Computed values

Br₈KPb₂Pu (No. 10) was studied in HSE06 hybrid DFT, where its computed lowest direct bandgap equals 3.31 eV.
Within HSE06 hybrid DFT, Cr₂Cs₃I₉ (No. 194) is found to have a computed lowest direct bandgap of 1.86 eV and a computed E_g (with SOC) of 1.64 eV.
BaI₈K₂U (No. 10) was studied in r2SCAN+U, where its computed lowest direct bandgap equals 1.06 eV and its computed E_g (with SOC) equals 0.96 eV.
Within HSE06 hybrid DFT, F₅H₉N₃Ta (No. 14) is found to have a computed lowest direct bandgap of 6.77 eV, a computed E_g (with SOC) of 6.70 eV and a computed smallest direct gap including spin–orbit coupling (SOC) of 6.74 eV.
BaP₄Th₂Zn (No. 63) was studied in r2SCAN+rVV10, where its computed lowest direct bandgap equals 0.58 eV and its computed E_g (with SOC) equals 0.43 eV.
GeLiNiY (No. 216) was studied in HSE06 hybrid DFT, where its computed lowest direct bandgap equals 1.19 eV and its computed E_g (with SOC) equals 0.75 eV.
Within HSE06 hybrid DFT, BiCu₃Se₃ (No. 148) is found to have a computed lowest direct bandgap of 1.37 eV, a computed E_g (with SOC) of 0.64 eV and a computed smallest direct gap including spin–orbit coupling (SOC) of 0.69 eV.
Within HSE06 hybrid DFT, AsLa₃O₃ (No. 12) is found to have a computed lowest direct bandgap of 1.80 eV and a computed E_g (with SOC) of 1.69 eV.
Within HSE06 hybrid DFT, C₁₄H₁₂CuN₆O₂S₂ (No. 2) is found to have a computed lowest direct bandgap of 2.96 eV.
CsF₆MgPd (No. 74) was studied in r2SCAN meta-GGA, where its computed lowest direct bandgap equals 0.98 eV.
Ag₂AuI₆Pd (No. 2) was studied in HSE06 hybrid DFT, where its computed lowest direct bandgap equals 0.65 eV.
Within HSE06 hybrid DFT, KSc(SO4)2 (C2/m) is found to have a computed lowest direct bandgap of 6.49 eV and a computed E_g (with SOC) of 6.49 eV.
Cs(C2HO4)(C2H2O4)·2H2O (P-1) was studied in HSE06 hybrid DFT, where its computed lowest direct bandgap equals 4.87 eV and its computed E_g (with SOC) equals 4.87 eV.
Within GW (G0W0 from HSE06), Sc₂Te₃ (No. 12) is found to have a computed lowest direct bandgap of 1.91 eV, a renormalisation factor Z at the valence-band maximum of 0.79 and a quasiparticle renormalization factor Z at the CBM of 0.76.
AgC₄O₁₂Zn₃ (No. 5) was studied in HSE06 hybrid DFT, where its computed lowest direct bandgap equals 1.28 eV.
Ag₅Ca₃F₁₂ (No. 189) was studied in HSE06 hybrid DFT, where its computed lowest direct bandgap equals 0.57 eV.
BaBiO2Cl (Cmcm) was studied in HSE06 hybrid DFT, where its computed lowest direct bandgap equals 4.36 eV, its computed E_g (with SOC) equals 4.04 eV and its computed smallest direct gap including spin–orbit coupling (SOC) equals 4.07 eV. Experimentally, it has a band gap of 3.71 eV (powder, UV-vis diffuse reflectance).
Within HSE06 hybrid DFT, AgF₃RbTl (No. 11) is found to have a computed lowest direct bandgap of 3.02 eV, a computed E_g (with SOC) of 2.25 eV and a computed smallest direct gap including spin–orbit coupling (SOC) of 3.00 eV.
Cs₃O₃SeV (No. 11) was studied in r2SCAN+rVV10, where its computed lowest direct bandgap equals 3.14 eV.
Within HSE06 hybrid DFT, Ag₅Cl₈Cr (No. 65) is found to have a computed lowest direct bandgap of 2.57 eV.
Within HSE06 hybrid DFT, ordered Rb₀.₅K₁.₅CuAs (No. 6) is found to have a computed lowest direct bandgap of 1.89 eV and a computed E_g (with SOC) of 1.80 eV.
Within HSE06 hybrid DFT, In₂MnO₆Ti (No. 146) is found to have a computed lowest direct bandgap of 2.89 eV.
Within HSE06 hybrid DFT, C₃H₁₂Ga₂N₂Se₇ (No. 4) is found to have a computed lowest direct bandgap of 2.55 eV and a computed E_g (with SOC) of 2.54 eV.
Be₂CrF₈K (No. 148) was studied in HSE06 hybrid DFT, where its computed lowest direct bandgap equals 6.06 eV.
CaGe2Br6 (C2/m) was studied in HSE06 hybrid DFT, where its computed lowest direct bandgap equals 3.41 eV and its computed E_g (with SOC) equals 3.27 eV.
C5H13N3O4S (P-1) was studied in HSE06 hybrid DFT, where its computed lowest direct bandgap equals 4.40 eV and its computed E_g (with SOC) equals 4.20 eV.
BiBrSr₄Te₂ (No. 139) was studied in r2SCAN+rVV10, where its computed lowest direct bandgap equals 1.27 eV and its computed E_g (with SOC) equals 0.85 eV.
AgCsCu₂I₄ (No. 23) was studied in HSE06 hybrid DFT, where its computed lowest direct bandgap equals 3.90 eV, its computed E_g (with SOC) equals 3.56 eV and its computed smallest direct gap including spin–orbit coupling (SOC) equals 3.74 eV.
Ba₂Cu₃ErO₆ (No. 123) was studied in HSE06 hybrid DFT (remark: 4f levels left out), where its computed lowest direct bandgap equals 3.07 eV.
CuAlO2 (I-42d) was studied in HSE06 hybrid DFT, where its computed lowest direct bandgap equals 1.61 eV, its computed E_g (with SOC) equals 1.51 eV and its computed smallest direct gap including spin–orbit coupling (SOC) equals 1.57 eV.
Within HSE06 hybrid DFT, Cs₆S₆U (No. 148) is found to have a computed lowest direct bandgap of 2.40 eV, a computed E_g (with SOC) of 2.12 eV and a computed smallest direct gap including spin–orbit coupling (SOC) of 2.12 eV.
Within HSE06 hybrid DFT, BaCl₅KMn (No. 15) is found to have a computed lowest direct bandgap of 5.56 eV.